Calculated properties

* LaYAsSb (R3m): r2SCAN average DOS within approximately ±0.4 eV of the Fermi level 0.116 states/eV per atom
* Fe8Al (I4/mmm), substitutional Co on the Fe site (next to 1 Al and 13 Fe), substitution level 1/24: r2SCAN ΔE_sub -0.3 eV
* SrY4In5(101) surface (P4/mmm), slab thickness = 11.1 Å: rev-vdW-DF2 vacuum work function 3.5 eV
* GeS2 (germanium(IV) sulfide) (P42/nmc): r2SCAN+D3(BJ) cell volume per atom 22 Å3/atom; vs observed: GeS2 (I-42d): volume 22.88 Å³/atom (diffraction)
* 1T-platinum(IV) selenide, substitutional Cd on the Pt site, substitution level 1/9: rev-vdW-DF2 average DOS within approximately ±0.4 eV of the Fermi level 0.286 states/eV per atom
* Hf8TeSeS2 (Imm2): MS-B86bl average DOS within approximately ±0.4 eV of the Fermi level 0.423 states/eV per atom
* Ir2Si (Pnma): r2SCAN+SOC ΔE_f -0.5 eV atom⁻¹
* ZrIrP (P-62m): rev-vdW-DF2 average DOS within approximately ±0.2 eV of the Fermi level 0.710 states/eV per atom